First-principles data

## Ca₄SeTe₃ in Cmmm, No. 65, +3% strain along the [010] axis, no transverse cell relaxation
MN15-L results
computed bandgap: 1.94 eV

## Hf4ZrS9Te in P3m1
DFT-LDA results
V/N: 21.4 Å³ per atom

## MgZn7S4O4 in Cm
SevenNet-l3i5 (machine-learned potential) results
bulk modulus: 87 GPa

## IrW₃ in Pm-3n, No. 223
DFT-LDA results
formation energy: -0.03 eV/atom

## WRh2 in Immm
PET-OMat-S (machine-learned potential) results
lowest zone-center optical phonon frequency (negative if imaginary): 103.3 cm^-1

## Zn₂Ni₂Ge in P-3m1, No. 164
r²SCAN results
remark: doubtful: the average over energy may be far from the value at the Fermi level itself, and can even change the other way
average DOS within approximately ±0.2 eV of the Fermi level: 0.419 states/eV per atom

## As₂CuO₄ in P4/ncc, No. 130
HSE results
remark: not the ground state
V/N: 13.3 Å³ per atom
measured: As2CuO4 (P42/mbc): volume 14.69 Å³/atom (diffraction)

## Sn2Cd3S2Te3 in R-3m
GGA-PBEsol results
bulk modulus: 59 GPa